{"formula": "CoAg", "sg": "R-3m", "xc": "PBEsol+SOC", "net magnetic moment μ [μB/atom]": 0.9}
{"formula": "KCrF6", "sg": "#148", "case": "++− spin pattern", "xc": "SOGGA", "net magnetic moment μ [μB/atom]": 0.0}
{"formula": "Y3TaCo8", "sg": "R3m", "xc": "GGA-PBEsol", "net magnetic moment μ [μB/atom]": 0.4}
{"formula": "MnNbO3", "sg": "#148", "xc": "EV93", "net magnetic moment μ [μB/atom]": 0.8}
{"formula": "Chevrel-phase NpMo6Se8", "sg": "#148", "case": "+1.5% biaxial strain in (0001), no Poisson relaxation", "xc": "r²SCAN", "net magnetic moment μ [μB/atom]": 0.3}
{"formula": "cubic perovskite AgNiF3", "sg": "Pm-3m", "xc": "GGA-PBEsol", "net magnetic moment μ [μB/atom]": 0.0}
{"formula": "Fe6Sc2N", "sg": "#123", "xc": "HLE17", "net magnetic moment μ [μB/atom]": 1.3}
{"formula": "Ag2Sb2MnS6", "sg": "#12", "xc": "GGA-PBEsol", "net magnetic moment μ [μB/atom]": 0.3}
{"formula": "CrFCl2", "sg": "#71", "case": "under biaxial strain of +1% in the (001) plane", "xc": "vdW-DF-C09", "net magnetic moment μ [μB/atom]": 0.8}
{"formula": "Ni5Cu", "sg": "#123", "xc": "r²SCAN", "net magnetic moment μ [μB/atom]": 0.6}
{"formula": "CrAlF6", "sg": "#148", "xc": "r²SCAN", "net magnetic moment μ [μB/atom]": 0.4}
{"formula": "Ni2Co4Al3", "sg": "#164", "case": "keeping the Ti2Co4Al3 lattice", "xc": "GGA-PBEsol", "net magnetic moment μ [μB/atom]": 0.5}
{"formula": "Gd3Ni6Ge2", "sg": "Im-3m", "xc": "PBE+U", "net magnetic moment μ [μB/atom]": 1.9}
{"formula": "Cr6FeNi5", "sg": "#71", "xc": "r²SCAN", "net magnetic moment μ [μB/atom]": 1.8}
{"formula": "Ti2VSSe5", "sg": "#156", "case": "+4.5% shear, axes [11-20] and [1-100]", "xc": "rev-vdW-DF2", "net magnetic moment μ [μB/atom]": 0.1}
{"formula": "Lu2Mn2O7", "sg": "Fd-3m", "case": "at 4 GPa", "observed": "Lu2Mn2O7 (Fd-3m) at ambient pressure: saturation moment per atom = 0.4727 μB (powder, 5 K, magnetization versus field)", "xc": "GGA-PBEsol", "net magnetic moment μ [μB/atom]": 0.5}
{"formula": "BaCo2Si", "sg": "P63/mmc", "case": "-3.6% biaxial strain in the (0001) plane", "xc": "HSE12", "net magnetic moment μ [μB/atom]": 0.9}
{"formula": "BaCoC2O6", "sg": "#166", "case": "ferromagnetically ordered", "xc": "v2-sregTM", "net magnetic moment μ [μB/atom]": 0.3}
{"formula": "MnNi10", "sg": "#12", "case": "+2.4% strain applied along the [010] axis", "xc": "r²SCAN", "net magnetic moment μ [μB/atom]": 0.9}
{"formula": "VPt2SSe5", "sg": "#156", "case": "ferromagnetically ordered", "xc": "rVV10", "net magnetic moment μ [μB/atom]": 0.1}
{"formula": "Ni7Ir", "sg": "P4/mmm", "xc": "GGA-PBEsol", "net magnetic moment μ [μB/atom]": 0.5}
{"formula": "RbLi2CrO4", "sg": "#121", "case": "AFM, alternating (101) planes", "xc": "HSE", "net magnetic moment μ [μB/atom]": 0.0}
{"formula": "Ba2FeTaO6", "sg": "#225", "case": "P4/mmm atomic arrangement with 100% mixed pairs", "xc": "HSE", "remark": "not the ground state", "net magnetic moment μ [μB/atom]": 0.5}
{"formula": "TiTe2", "sg": "#205", "xc": "rev-vdW-DF2", "net magnetic moment μ [μB/atom]": 0.1}
{"formula": "Co2IrNi3Ga2", "sg": "P-4m2", "xc": "r²SCAN+rVV10", "net magnetic moment μ [μB/atom]": 0.6}
{"formula": "VCr5Sn2", "sg": "#115", "case": "keeping the VMo5Sn2 lattice", "xc": "GGA-PBEsol", "remark": "doubtful", "net magnetic moment μ [μB/atom]": 0.2}
{"formula": "Sr2MnF6", "sg": "Cmce", "xc": "HSE", "net magnetic moment μ [μB/atom]": 0.6}
{"formula": "BaLaFeTaO6", "sg": "#82", "case": "-0.8% strain applied along the [100] axis", "xc": "GGA-PBEsol", "net magnetic moment μ [μB/atom]": 0.4}
{"formula": "ScIrCoSn", "sg": "#216", "xc": "GGA-PBEsol", "net magnetic moment μ [μB/atom]": 0.3}
{"formula": "MnFe3Se4", "sg": "P-42m", "xc": "GGA-PBEsol", "net magnetic moment μ [μB/atom]": 0.0}
{"formula": "CrPt3Te8", "sg": "C2/m", "xc": "HSE12s", "net magnetic moment μ [μB/atom]": 0.2}
{"formula": "Rh2Ni", "sg": "C2/m", "xc": "r²SCAN", "net magnetic moment μ [μB/atom]": 0.6}